{"formula": "rhodium monotelluride (RhTe)", "sg": "P-3m1", "xc": "r2SCAN+D4", "volume [A^3/atom]": 24.6, "observed": "RhTe (P63/mmc): volume = 19.51 Å³/atom (diffraction)"}
{"formula": "Lu4 Pb1 Rb1 Te4", "sg": "P-3m1", "xc": "r²SCAN", "total magnetic moment per atom [Bohr magnetons per atom]": 0.00}
{"formula": "Cr1 Li1 O5 V3", "sg": "P21/m", "xc": "r2SCAN+U", "maximum local moment m_max [μB]": 2.41, "volume magnetization μ_0M [T]": 0.00, "energy of the lowest non-ferromagnetic order relative to the ferromagnetic state [meV per magnetic atom]": -354}
{"formula": "F14 Li2 O1 Ti2 W1", "sg": "C2", "xc": "r2SCAN+rVV10", "theoretical density [g/cm^3]": 3.98, "formation energy with respect to competing phases [meV atom⁻¹]": -10, "cohesive energy (E_coh) [eV per atom]": 5.20}
{"formula": "Br3 Se1 Y2", "sg": "Imm2", "xc": "rev-vdW-DF2", "total magnetic moment per atom [Bohr magnetons per atom]": 0.00}
{"formula": "Mn1 Rb2 Se2", "sg": "Ibam", "xc": "r²SCAN", "formation energy per atom [eV per atom]": -1.29}
{"formula": "titanium(III) oxyfluoride (TiOF)", "sg": "C2/m", "xc": "r²SCAN", "theoretical density [g/cm^3]": 4.04, "formation energy with respect to competing phases [meV atom⁻¹]": 54, "cohesive energy (E_coh) [eV per atom]": 6.13, "DOS(E_F) [per eV per atom]": 0.28, "observed": "TiOF (rutile, P42/mnm): density = 4.22 g/cm³ (X-ray density, X-ray cell)"}
{"formula": "C1 N1 Ta2", "sg": "R-3m", "xc": "PBE", "total magnetic moment per atom [Bohr magnetons per atom]": 0.00}
{"formula": "Ag2 F6 Pd1", "sg": "P-3m1", "xc": "r2SCAN+rVV10", "theoretical density [g/cm^3]": 6.61, "cohesive energy (E_coh) [eV per atom]": 3.22}
{"formula": "As1 Po1 Ru1", "sg": "P21/c", "xc": "HSE06", "computed direct band gap [eV]": 1.31}
{"formula": "ZrMo2O8", "sg": "C2/m", "xc": "r2SCAN+rVV10", "total magnetic moment per atom [Bohr magnetons per atom]": 0.00}
{"formula": "ThCrH8", "sg": "Amm2", "xc": "r²SCAN", "total magnetic moment per atom [Bohr magnetons per atom]": 0.19}
{"formula": "Na1 Sb1", "sg": "P21/c", "case": "element: Na", "xc": "a learned potential, harmonic, on a structure that the potential relaxed and DFT didn't", "frequency of the softest zone-centre optic mode with a machine-learning interatomic potential (negative when imaginary) [cm^-1]": 26, "highest Γ-point phonon frequency without LO-TO splitting (machine-learning potential) [cm^-1]": 180, "lowest vibrational wavenumber among modes that double the unit cell (machine-learned force field, negative when imaginary) [cm^-1]": 19, "largest imaginary phonon frequency from a machine-learning potential (given as negative, 0 if none) [cm^-1]": 0, "phonon ω_max (MLIP) [cm^-1]": 184, "MLIP-predicted mean phonon wavenumber [cm^-1]": 113}
{"formula": "CoMn2O4", "sg": "Fddd", "xc": "r2SCAN+U", "volume [A^3/atom]": 10.9}
{"formula": "Nb1 O6 Ra2 Y1", "sg": "Fm-3m", "xc": "r2SCANh", "volume [A^3/atom]": 15.5}
{"formula": "MnF2", "sg": "I4/m", "xc": "r2SCAN+U", "maximum local moment m_max [μB]": 4.25, "volume magnetization μ_0M [T]": 0.00, "energy of the lowest non-ferromagnetic order relative to the ferromagnetic state [meV per magnetic atom]": -9, "observed": "MnF2 (rutile, P42/mnm): ordered moment = 5 μB (for Mn)"}
{"formula": "Li4 Np1 O5", "sg": "I4/m", "xc": "r²SCAN", "formation energy per atom [eV per atom]": -2.63}
{"formula": "Ga1 Sn1 Sr1", "sg": "P-6m2", "xc": "r²SCAN", "theoretical density [g/cm^3]": 5.32, "formation energy with respect to competing phases [meV atom⁻¹]": 17, "cohesive energy (E_coh) [eV per atom]": 3.25, "DOS(E_F) [per eV per atom]": 0.27}
{"formula": "Pd2AgGa", "sg": "P4/mmm", "xc": "r²SCAN", "total magnetic moment per atom [Bohr magnetons per atom]": 0.00}
{"formula": "F12 Na4 Ni1 Pd3", "sg": "R3", "xc": "r2SCAN+U", "maximum local moment m_max [μB]": 1.72, "volume magnetization μ_0M [T]": 0.00}
{"formula": "barium cobalt orthosilicate (BaCoSiO4)", "sg": "P63", "xc": "r2SCAN+U", "theoretical density [g/cm^3]": 4.53}
{"formula": "Br1 Gd1 O4 Sb2", "sg": "P21/c", "xc": "r2SCAN+rVV10", "maximum local moment m_max [μB]": 6.86, "volume magnetization μ_0M [T]": 0.00, "energy of the lowest non-ferromagnetic order relative to the ferromagnetic state [meV per magnetic atom]": -1}
{"formula": "OsSb2", "sg": "Pnnm", "xc": "PBE", "formation energy per atom [eV per atom]": 0.01, "observed": "formation enthalpy = -22.2 kJ/mol (powder, high-temperature direct synthesis calorimetry)"}
{"formula": "Nb6AlSn", "sg": "Pm-3", "xc": "r²SCAN", "volume [A^3/atom]": 18.0}
{"formula": "delafossite silver indium oxide", "sg": "R-3m", "case": "ion: Ag, by: vacancy, directions: 1", "xc": "r2SCAN (on a learned potential's structures, which DFT didn't relax again where its forces were small, with any size correction from that potential's own relaxations)", "activation energy for silver vacancy hopping [eV]": 0.46}
{"formula": "Ag2 Cl6 U1", "sg": "P-6", "xc": "r2SCAN+rVV10", "volume [A^3/atom]": 21.8}
{"formula": "rocksalt calcium selenide", "xc": "an optimally tuned hybrid with spin-orbit coupling", "computed VBM–CBM gap [eV]": 3.65, "observed": "band gap = 3.85 eV"}
{"formula": "Co8 Cu3 Ni3", "sg": "P-6m2", "xc": "r²SCAN", "remark": "the magnetic order is undecided", "maximum local moment m_max [μB]": 1.93, "volume magnetization μ_0M [T]": 0.00, "absolute DOS spin polarization at E_F [%]": 0.0, "energy of the lowest non-ferromagnetic order relative to the ferromagnetic state [meV per magnetic atom]": -1}
{"formula": "UO2", "sg": "Fm-3m", "xc": "HSE06", "computed direct band gap [eV]": 2.43, "observed": "band gap = 2.1 eV"}
{"formula": "RbMnCl3", "sg": "P63/mmc", "xc": "r2SCAN+U", "maximum local moment m_max [μB]": 4.47, "volume magnetization μ_0M [T]": 0.00, "energy of the lowest non-ferromagnetic order relative to the ferromagnetic state [meV per magnetic atom]": -28, "observed": "RbMnCl3 (phase not stated): ordered moment = 3.9 μB (for Mn, 4.2 K, from (100)+(003)+(101) magnetic lines, neutron diffraction)"}
{"formula": "Co2 Cs1 Se2", "sg": "I4/mmm", "xc": "r²SCAN", "computed VBM–CBM gap [eV]": 0.42}
{"formula": "lithium aluminum disulfide (LiAlS2)", "sg": "R32", "xc": "DD-r2SCANH", "DD-r²SCANH direct–fundamental gap difference E_g,dir − E_g [eV]": 0.00}